DFT results

- Mo6BaSe6S2 [R-3, rhombohedral]: PBE average volume per atom 22.1 Å3/atom
- MnV2O7 (manganese vanadium oxide) [C2/m, monoclinic]: r²SCAN+U calculated band-gap energy 1.81 eV
- NBT [P4mm, tetragonal]: r²SCAN+rVV10 calculated band-gap energy 2.03 eV [experiment: Bi0.5Na0.5TiO3 (rhombohedral perovskite, R3c): band gap 3.3 eV]
- TaMnP (tantalum manganese phosphide) [Pnma, orthorhombic], double counting: fixed, kelvin: 600: PBEsol+DMFT at 600 K with a fixed double counting, paramagnetic calculated paramagnetic-phase band gap from dynamical mean-field theory 0.0 eV, DMFT mass enhancement 2.8, Sommerfeld constant per formula unit calculated within DMFT 35.7 mJ/(mol K²), largest screened local moment along one axis from paramagnetic DMFT 1.2 μB, maximum DMFT instantaneous local moment √⟨m_z²⟩ 2.23 μB
- Hf-Co compound HfCo8 [I4/mmm, tetragonal]: r2SCAN theoretical density 10.19 g/cm³, cohesive energy 4.92 eV/atom, D(EF) 0.727 per eV per atom
- Lu-Hf-Re-Al compound Lu2HfRe5Al [C2/m, monoclinic]: r2SCAN average volume per atom 17.6 Å3/atom
- LiMn5O10 (lithium manganese oxide) [Cm, monoclinic]: r²SCAN+U average volume per atom 11.8 Å3/atom
- NbNa2SbO6 [Imma, orthorhombic]: r2SCAN theoretical density 4.27 g/cm³, formation energy with respect to competing phases 78 meV per atom, cohesive energy 5.00 eV/atom
- CaZn2N2 (calcium zinc nitride) [P-3m1, trigonal]: r2SCAN calculated band-gap energy 1.13 eV [experiment: band gap 1.92 eV (trigonal, isostructural to CaMg2N2, ceramic, 300 K, photoluminescence)]
- SrZnSn [P63/mmc]: r2SCAN theoretical density 5.33 g/cm³, formation energy with respect to competing phases -49 meV per atom, cohesive energy 2.80 eV/atom, D(EF) 0.13 per eV per atom
- CeFeRuB6 [Imm2]: r2SCAN E_f -0.48 eV/atom
- Pa-Ir-In compound PaIrIn [P-62m, hexagonal]: r2SCAN E_f -0.72 eV/atom
- LiBa2TiN3 (lithium barium titanium nitride) [P4/nmm, tetragonal]: r2SCAN theoretical density 5.33 g/cm³, cohesive energy 4.56 eV/atom, D(EF) 0.03 per eV per atom
- Tl2CuNiCl6 (thallium copper nickel chloride) [Cmmm, orthorhombic]: r²SCAN linear response Weiss constant θ from linear-response Jij -403 K
- Ba2Pd2Ge (barium palladium germanide) [Fdd2, orthorhombic]: r2SCAN average volume per atom 26.3 Å3/atom
- Zr2La3SbSe2 [P4/mmm, tetragonal]: PBE theoretical density 6.64 g/cm³, formation energy with respect to competing phases 157 meV per atom, cohesive energy 5.29 eV/atom, D(EF) 0.84 per eV per atom
- Sc5Re2O12 (scandium rhenium oxide) [C2/m, monoclinic]: PBE magnetization M 0.00 μ_B/atom
- cesium fluorosulfate [Ima2, orthorhombic]: HSE06 calculated smallest direct band-gap energy Eg,dir 7.21 eV, theoretical density 3.27 g/cm³, formation energy with respect to competing phases -113 meV per atom
- Rb2O2 [Immm]: DD-r²SCANH with spin-orbit coupling excess of the smallest direct bandgap over the fundamental bandgap at the DD-r2SCANH level 0.08 eV
- MgPd2Si2 (magnesium palladium silicide) [I4/mmm, tetragonal], (101)-oriented surface, another cut: r2SCAN specific surface energy 1.01 J m⁻²
- NiGaVO5 (nickel gallium vanadium oxide) [C2/c, monoclinic]: r²SCAN+U formation energy with respect to competing phases 44 meV per atom
- Os3As4Te2 [P21/c, monoclinic]: r²SCAN+rVV10 average volume per atom 18.9 Å3/atom
- KAuSb (potassium gold antimonide) [Cmcm, orthorhombic]: PBEsol E_f -0.36 eV/atom
- PtSrXe2F6 [Fm-3m, cubic]: r2SCAN average volume per atom 19.0 Å3/atom
- Mn2Ge (manganese germanide) [P-3m1, trigonal]: PBE theoretical density 8.22 g/cm³, formation energy with respect to competing phases 53 meV per atom, cohesive energy 3.89 eV/atom, D(EF) 0.68 per eV per atom
- rubidium aluminium sulfate [P-3, trigonal]: r2SCAN theoretical density 3.11 g/cm³, formation energy with respect to competing phases -41 meV per atom, cohesive energy 4.78 eV/atom
- anhydrous sodium sulfate [Fd-3m, cubic]: r2SCAN theoretical density 3.01 g/cm³, formation energy with respect to competing phases 100 meV per atom, cohesive energy 4.22 eV/atom [experiment: Na2SO4 (Fddd): cohesive energy 2877.2 kJ/mol (enthalpy of atomisation at 298 K); Na2SO4 (thenardite, Fddd): density 2.7 g/cm³ (specific gravity)]
- Sr-Ni-Sn compound SrNiSn [P21/c, monoclinic]: r2SCAN average volume per atom 24.9 Å3/atom
- Na2V2P2O [I4/mmm]: r²SCAN+rVV10 average volume per atom 16.0 Å3/atom
- K2HgSnTe4 (potassium mercury tin telluride) [I-42m, tetragonal]: PBE theoretical density 5.21 g/cm³, formation energy with respect to competing phases -4 meV per atom, cohesive energy 2.41 eV/atom
- RbMnF4 (rubidium manganese fluoride) [I4/mcm, tetragonal]: PBE E_f -2.60 eV/atom
- dicobalt trisulfide [Pbcn, orthorhombic]: PBE E_f -0.41 eV/atom [experiment: Co2S3 (phase not stated): formation enthalpy -213.5 kJ/mol (298 K)]